- grossular (Ca3Al2Si3O12): optB88-vdW bulk modulus 162 GPa; vs experiment: bulk modulus = 168.4 GPa (grossular garnet, 298 K, adiabatic, Brillouin scattering)
- PbBrF (space group P4/nmm): AM05, Reuss's bound, as under hydrostatic pressure bulk modulus 11 GPa
- eskolaite (chromic oxide): r2SCAN+U, Reuss's bound at 300 K bulk modulus 225 GPa; vs experiment: bulk modulus = 231 GPa (eskolaite, isothermal, high-pressure XRD)
- magnesite (magnesium carbonate) (space group R-3c): rev-vdW-DF2 bulk modulus 110 GPa; vs experiment: bulk modulus = 112 GPa (magnesite, isothermal)
- langasite-type catangasite: PBEsol bulk modulus 108 GPa
- C54 TiSi2 (space group Fddd): BLYP bulk modulus 116 GPa; vs experiment: bulk modulus = 148.9 GPa (single crystal, Hill average of Nakamura's measured elastic constants)
- α-tin(II) selenide (space group Pnma): r2SCANh, Reuss's bound, as under hydrostatic pressure bulk modulus 22 GPa; vs experiment: bulk modulus = 39.8 GPa (GeS-type orthorhombic (Phase I), powder, 300 K, EOS fit to synchrotron XRD P-V data)
- reedmergnerite (NaSi3BO8), r²SCAN-relaxed geometry: RPA (remark: Reuss's bound; only a stand-in for this quantity) bulk modulus 68 GPa; vs experiment: bulk modulus = 68.7 GPa (triclinic feldspar, B ordered in T1o, high-pressure powder X-ray diffraction)
- chromium(III) oxide chloride (CrOCl) (space group Pmmn): r2SCAN+rVV10, Reuss's bound, as under hydrostatic pressure bulk modulus 32 GPa; vs experiment: bulk modulus = 29 GPa (orthorhombic FeOCl-type layered ambient phase, single crystal, single-crystal x-ray diffraction in diamond anvil cell)
- geikielite (magnesium metatitanate): BEEF-vdW bulk modulus 157 GPa; vs experiment: bulk modulus = 161 GPa (single crystal, high-pressure single-crystal X-ray diffraction)
- CaB3O3(OH)5·4H2O (space group P21/c): r2SCAN+D3 bulk modulus 33 GPa
- aluminate sodalite Ca4Al6WO16 (space group I-43m): PBE bulk modulus 82 GPa; vs experiment: Ca4Al6WO16 (sodalite type): bulk modulus = 59 GPa
- Cr3Si (space group Pm-3n): AM05 bulk modulus 268 GPa
- cubic Laves phase GdAl2: HSEsol bulk modulus 85 GPa; vs experiment: bulk modulus = 78 GPa
- rhombohedral Sb (space group R-3m): AM05, Reuss's bound, as under hydrostatic pressure bulk modulus 38 GPa; vs experiment: bulk modulus = 41.1 GPa (298 K)
- rutile-type manganese difluoride: vdW-DF3-opt2 bulk modulus 92 GPa; vs experiment: bulk modulus = 88.3 GPa (single crystal, Voigt-Reuss-Hill average of measured single-crystal constants)